DFT results

According to r2SCAN, a neutral gallium-on-nickel antisite (Ga_{Ni}) in SrMgNiGa intermetallic [R3m, rhombohedral] (32-atom simulation cell) has a mean outward shift of the defect site's first shell of neighbours of 0.114 Å and a largest shift of a host atom of 0.180 Å.
According to HSE06, Na2CrF4 (sodium chromium fluoride) [P2_1/c, monoclinic] has a shortest distance between two atoms of 1.978 Å.
According to r2SCAN, neutral interstitial helium (He_{i}) in In6GaAlN8 (indium gallium aluminum nitride) [P3m1, trigonal] (32-atom simulation cell) has a largest shift of a host atom of 0.035 Å.
At the PBEsol+DMFT level, the (11-20) surface plane of CoAg2Cu intermetallic [R3m, rhombohedral] (d_slab = 4.1 Å) shows a theoretical band gap of 0.00 eV.
At the r2SCAN level, a niobium substitutional on gallium (Nb_{Ga}) in chalcopyrite silver gallium disulfide [I-42d, tetragonal] (1-in-8 replacement) shows a lattice constant a of 5.753 Å, a lattice constant c of 10.52 Å, a mean distance from the doped site to its 4 nearest neighbours of 2.403 Å and a change in volume per atom of 1.154 %.
At the r2SCAN+D3(BJ)-ATM level, a neutral aluminum monovacancy (V_{Al}) in Ti5Al2C2N [R-3m, rhombohedral] (40-atom cell, μ_i = μ_i(pure element)) shows a defect formation energy of 3.31 eV.
According to HSE06, a neutral N interstitial in Hf4TiCrC4 [C2/m] (30-atom cell, from the pure elements) (remark: doubtful: it includes the strain energy of another functional's geometry) has a defect formation energy of -3.19 eV.
According to HSE06, Sn substituting for Nb in Nb4O5 [P42/nmc] (1 in 16) has a substitution energy of 3.28 eV.
At the r2SCAN level, AuAsO4 [I-4] shows a volume of 13.6 Å³ per atom.
According to r2SCAN, the Ga2PSb(11-20) surface [P3m1, trigonal] (d_slab = 8.1 Å) has a surface energy of 0.44 J/m².
According to PBEsol, indium monoarsenide [P4_2/mnm, tetragonal] has a volume of 29.8 Å³ per atom. As measured, InAs (F-43m) has a volume of 27.79 Å³/atom (diffraction).
According to HSE06, the (110) surface plane of MgTiCuIn intermetallic [P4mm, tetragonal] (d_slab = 10.7 Å) has a theoretical band gap of 0.00 eV.
According to r2SCAN+D3(BJ), a neutral zinc monovacancy (V_{Zn}) (site 2 of 6) in CdZn3O4 (cadmium zinc oxide) [Pm, monoclinic] (32-atom simulation cell) (remark: doubtful: the moment doesn't fit the electron count, so bands are partly filled on this k-mesh) has a net spin moment of the cell of 1.821 μB and a largest spin moment on one atom of 0.395 μB.
At the HSE06 level, the (001) surface plane of VSn intermetallic [I4/mmm, tetragonal] (d_slab = 7.4 Å) (remark: doubtful) shows a density of states within about 0.2 eV of the Fermi level of 0.543 states/eV per atom.
At the PET-OMat-S (machine-learned potential) level, the (100) surface plane of SrCuGaN (strontium copper gallium nitride) [P4/nmm, tetragonal] (d_slab = 3.7 Å) shows a surface energy of 0.74 J/m².
According to r2SCAN, the Pb2CdSeTe2(110) surface [C2/m, monoclinic] (d_slab = 12.5 Å) has an ionization potential of 4.99 eV.
According to LDA, the In2AsSb(110) surface [I-42d, tetragonal] (d_slab = 6.7 Å) has an ionization potential of 4.95 eV.
According to r2SCAN, KInO2 [P63/mmc] has an energy of formation of -1.81 eV per atom.
According to BEEF-vdW, Ti3W4 intermetallic [R-3m, rhombohedral] has a theoretical band gap of 0.00 eV.
According to PET-OMat-S (machine-learned potential), the NdRh2B2C(100) surface [I4/mmm, tetragonal] (d_slab = 3.8 Å) has a surface energy of 1.62 J/m².
At the PBEsol level, the (110) surface plane of GaAl4N5 (gallium aluminum nitride) [I4/m, tetragonal] (d_slab = 9.1 Å) shows an electron affinity of 2.85 eV.
According to PBEsol, HfZrTi6Pd8In4Sb4 [C2, monoclinic] has an energy of formation of -0.59 eV per atom.
According to HSE06, the (100) surface of VNi5 [Cmmm] (7.0 Å film) (remark: doubtful: it includes the strain energy of another functional's geometry) has a surface energy of 2.54 J/m².
According to r2SCAN, InGa5AlAs7 [Cm] has a theoretical widest gap near the Fermi level of 0.928 eV and a theoretical gap between filled and empty levels of 0.928 eV.